First-principles data

At the r2SCAN+rVV10 level, a neutral K vacancy in Cs3KS2 (P-4m2) (24-atom cell, from the pure elements) shows a formation energy of 2.82 eV. At the r2SCAN meta-GGA level, the point defect Cd_Sn (next to 6 In and 6 Sn) in In7Sn5 (Pmm2) (sublattice concentration 1/15) shows a density of states within about 0.4 eV of the Fermi level of 0.442 states/eV per atom. At the PET-OMAD-S (machine-learned potential) level, GaAl2N2P (Cm) shows an elastic Debye temperature of 564.2 K. According to vdW-DF2, the neutral point defect Mo_W (next to 12 Co, 1 Mo and 3 W) in Co8MoNbW2 (P3m1) (supercell of 36 atoms) has a density of states within about 0.4 eV of the Fermi level of 1.519 states/eV per atom. At the r2SCAN meta-GGA level, the point defect Bi_Sn (11-fold site) in Rh3Sc2Sn2 (R3m) (sublattice concentration 1/8) shows a substitution energy of 0.30 eV. At the LAK level, Ca3Ga4Pt4 (I-42m) shows a density of states within about 0.4 eV of the Fermi level of 0.299 states/eV per atom. At the DFT-LDA level, Hf2PtS4Se2 (P3m1) shows a formation energy of -1.22 eV per atom. According to TPSS, AlAsGa3N3 (Cm) has a density of states within about 0.4 eV of the Fermi level of 0.062 states/eV per atom. According to HSE06 hybrid DFT, the (100) CuMgSe4Zn2 surface (I-42m) (8.4 Å thick) has a density of states within about 0.2 eV of the Fermi level of 0.170 states/eV per atom. According to r2SCAN meta-GGA, the (11-20) surface of FrCrSe2 (R3m) (5.8 Å film) has a surface energy of 0.36 J/m². At the PBEsol+D3(BJ) level, the point defect Al_Zn in Cd2MgTe4Zn (Pm) (sublattice concentration 1/4) shows a calculated widest gap near the Fermi level of 0.863 eV and a calculated gap between filled and empty levels of 0.000 eV. According to r2SCAN+SOC, B19 IrW (Pmma) has a density of states within about 0.2 eV of the Fermi level of 0.596 states/eV per atom and a mean Fermi velocity of 5.382 10⁵ m/s. According to r2SCAN meta-GGA, the neutral point defect V_Ba in BaCa2P2 (P-3m1) (supercell of 45 atoms) has a mean outward shift of the defect site's first shell of neighbours of 0.135 Å and a largest shift of a host atom of 0.135 Å. At the HISS level, the (100) CoNiPd surface (C2/m) (15.9 Å thick) shows a magnetic moment of 1.13 μB per atom. According to GGA-PBEsol, Fe6Ge2Si (P31m) has a density of states within about 0.4 eV of the Fermi level of 0.740 states/eV per atom, a spin polarisation near the Fermi level of -59.74 % and a largest spin moment on one atom of 2.308 μB. According to GGA-PBEsol, Cs2SiH6 (P-3m1) (remark: without LO-TO splitting) has a highest zone-center phonon of 1743 cm⁻¹. At the GGA-PBEsol level, a (110) thin film of CaInLaZn (thickness ≈ 8 Å, Sr substituted for the outermost Ca) shows a calculated band gap of 0.00 eV. According to DFT-LDA, a (11-20) film of PdTe (about 10 Å thick, with Fe for the outermost Pd) (remark: doubtful) has a spin polarisation near the Fermi level of -29.67 %. According to DD-RSH-CAM, the point defect Zn_Tl (site 1 of 2) in FrI4Tl3 (Cmmm) (sublattice concentration 1/12) has a calculated widest gap near the Fermi level of 1.723 eV, a calculated gap between filled and empty levels of 1.718 eV, a net spin moment of the cell of 1 μB and a largest spin moment on one atom of 0.544 μB. Experiment gives INb3Se12 (P4/mnc) an optical gap of 0.5 eV (optical conductivity edge). According to HSE06 hybrid DFT, INb3Se12 (P4/mnc) (remark: doubtful: the cell's symmetry or starting geometry may have kept it from a lower structure) has a calculated band gap of 0.53 eV. At the GGA-PBEsol level, the point defect Sc_Zr in CoRhZr4 (I422) (sublattice concentration 1/16) shows a density of states within about 0.4 eV of the Fermi level of 1.234 states/eV per atom. According to HISS, the (101) Ag4CaZn2 surface (I4/mmm) (12.5 Å thick) has a calculated band gap of 0.00 eV. According to r2SCAN meta-GGA, the neutral point defect V_Ga (next to 2 As and 2 Sb) in As3Ga3InSb (Amm2) (supercell of 32 atoms) has a mean outward shift of the defect site's first shell of neighbours of -0.263 Å and a largest shift of a host atom of 0.389 Å. According to BLYP, the (0001) Cu2Rh surface (P-3m1) (18.8 Å thick) has a work function of 4.68 eV. According to DFT-LDA, CdMgO3Zn (C2/m) (remark: doubtful: it includes the strain energy of another functional's geometry) has a formation energy of -2.13 eV per atom. According to GGA-PBEsol, Cu4Sn (P4/nbm) has a volume of 14.4 Å³ per atom. According to optPBE-vdW, C15 Fe2La (Fd-3m) has a density of states within about 0.4 eV of the Fermi level of 1.149 states/eV per atom, a spin polarisation near the Fermi level of -52.28 % and a largest spin moment on one atom of 2.165 μB. According to optB88-vdW, a 2D form of Pt2Se4Te2Zr (Cm) (1-layer slab) (remark: doubtful) has an electron affinity of 4.76 eV. At the r2SCAN+D3(BJ)-ATM level, AgGa2Rh2 (P4/mbm) shows a volume of 14.6 Å³ per atom. According to PBEsol+DMFT, the (001) CoPTi surface (Pnma) (6.8 Å thick) has a calculated band gap of 0.00 eV. At the HSE06 hybrid DFT level, AsCa2Cu2P (P-6m2) (remark: doubtful: it includes the strain energy of another functional's geometry) shows a formation energy of -0.94 eV per atom. According to PBEsol+DMFT, the point defect Se_S (site 2 of 4) in NbS4Te4W3 (Pm) (sublattice concentration 1/8) has a largest lasting moment of a d shell in the paramagnet of 0.143 μB and a largest instantaneous moment of a d shell of 1.697 μB.